formula & symmetry & case & functional & enthalpy of formation [eV per atom] & expt. \\
\hline
TiTl4O4 & C2/m, no. 12 & - & DFT-r2SCAN & -1.58 & - \\
Ni2SeS & P4/nmm & - & r2SCAN+rVV10 & -0.29 & - \\
ScCu3O3 & C2221, no. 20 & - & DFT-r2SCAN & -1.64 & - \\
MoCu2O5 & I41/a, no. 88 & - & r2SCAN+U & -1.32 & - \\
In2Se3 & R3m & no spin & r2SCAN+rVV10 & -0.68 & In2Se3 (R3m): formation enthalpy = -275.8 kJ/mol (recommended value from an assessment of experiments) \\
Co4Si3 & P21 & - & DFT-r2SCAN & -0.34 & - \\
B6OS6 & P-3m1, no. 164 & - & r2SCAN+rVV10 & -0.74 & - \\
BeFe3WTi & P63mc, no. 186 & - & DFT-r2SCAN & -0.08 & - \\
AgPd3Ge & Pbcm, no. 57 & - & DFT-r2SCAN & -0.27 & - \\
Cr2GeO5 & C2/c, no. 15 & - & r2SCAN+U & -2.15 & - \\
Ti2GeO5 & Pbca, no. 61 & - & r2SCAN+U & -2.80 & - \\
V2BiO6 & P-1, no. 2 & - & r2SCAN+U & -2.12 & - \\